Longitudinal speed of sound: calculated and measured

### Tm2O3 (Ia-3)
| source | value | notes |
|---|---|---|
| r²SCAN | 5.39 km/s | calculated |
| experiment | 5.008 km/s | Mn2O3 type, polycrystal, 293 K, 96% dense, resonance |

### FeSiO3 (Pbca)
| source | value | notes |
|---|---|---|
| r2SCAN+U | 6.45 km/s | calculated |
| experiment | 6.524 km/s | 295 K, Voigt-Reuss-Hill average of measured elastic constants |

### normal spinel Mg2TiO4 (Fd-3m)
| source | value | notes |
|---|---|---|
| PET-OMat-S (machine-learned potential) | 8.34 km/s | calculated |
| PBEsol | 8.628 km/s | calculated |
| r²SCAN | 8.87 km/s | calculated |
| experiment | 8.48 km/s | spinel, polycrystal |

### LiF (Fm-3m)
| source | value | notes |
|---|---|---|
| PBEsol | 7.377 km/s | calculated |
| LDA | 7.684 km/s | calculated |
| PBE | 7.112 km/s | calculated |
| experiment | 7.154 km/s | rock salt, 298 K, adiabatic, Hill average from single-crystal constants, ultrasonic pulse |
| experiment | 7.2 km/s | 298 K |